First-principles data

crystal, symmetry, system, functional, remark, result, measured
(110) fluorite CdF2 surface, -, 9.7 Å thick, GGA-PBE, -, mean distance to the closest neighbouring atom 2.330 angstrom; height difference between the highest and lowest nuclei in the film 7.825 angstrom; shortest nearest-neighbor distance 2.288 angstrom, -
BiSc2O4Br, -, "(101)-oriented film, thickness: approx. 7 Å, indexing: ordered cell, substitution: Se for outermost O", GGA-PBEsol, -, theoretical lowest direct bandgap 2.931 eV, -
NiCuAl2, P4/mmm, "(110) surface, 10.2 Å film", WC, doubtful: it includes the strain energy of another functional's geometry, γ_surf 1.44 J/m2, -
1T-TiSe2, P-3m1, "sheet, 5 layers", r2SCAN+D3(BJ), -, mean distance to the closest neighbouring atom 2.547 angstrom; z_max − z_min of the atomic positions 27.29 angstrom; mean interlayer spacing ⟨d⟩ 6.058 angstrom, -
(100) Mg3F2Br4 surface, I4/mmm, 15.7 Å thick, GGA-PBE, -, electron affinity χ 3.85 eV, -
GeC, R3m, "point defect Va(Ge)× (site 4 of 5), 30-atom supercell, Ge-rich conditions", MACE-MPA-0 (machine-learned potential), -, formation enthalpy 4.85 eV, -
WSSe, P-3m1, "ultrathin sheet, N = 2 layers", DFT-LDA, -, theoretical lowest direct bandgap 1.852 eV, "WSSe (alloy, P63/mmc): optical gap = 1.77 eV (1 layer, micro-photoluminescence peak)"
(110) B2 CoHf surface, Pm-3m, 4.5 Å thick, GGA-PBE, -, DOS near EF (about ±0.2 eV) 0.810 states/eV per atom; maximum spin magnetic moment on a single atom 0.000 μ_B, -